First-principles data

When a neutral vacant titanium site (6-fold site) in Ti3W3Al2C4 [P-3m1] (48-atom host supercell, chemical potentials taken from the elemental phases) is calculated with r2SCAN, the defect formation energy is 5.85 eV.
When a neutral vacant silicon site (site 2 of 2) in Ti3Al3Si2C4 [P3m1] (48-atom supercell) is calculated with PBE, the density of states within about 0.4 eV of the Fermi level is 0.259 states/eV per atom.
When Hf6ZrTiN8 [Cm] is calculated with SevenNet-l3i5 (machine-learned potential), the transverse speed of sound in a polycrystal is 3.308 km/s and the elastic Debye temperature is 486.1 K.
We ran PBEsol on Ba3ZrTi2O9 [Cmm2] and found that its lattice constant a is 5.697 Å, its lattice constant b is 17.10 Å and its lattice constant c is 4.159 Å.
We ran LDA on the (100) surface of NbWSi4 [C2/m] (16.0 Å film) (remark: doubtful: it includes the strain energy of another functional's geometry) and found that its surface energy is 2.37 J/m².
When the (100) face of Sr2Ca2SiGe [Pmn21] (4.9 Å thin film) is calculated with PBEsol, the theoretical band gap is 0.00 eV.
In experiments on SnO (P4/nmm), the optical gap is 4.2 eV (nanostructure, 1 layer, electron energy-loss onset). We ran r²SCAN+D3(BJ) on a nanosheet of romarchite (stannous oxide) (N = 3 layers) and found that its theoretical band gap is 0.63 eV.
When a neutral Ti vacancy (next to 4 C and 2 N) in Ti2CN [P4/mmm] (32-atom cell) is calculated with PW91, the density of states within about 0.4 eV of the Fermi level is 0.282 states/eV per atom.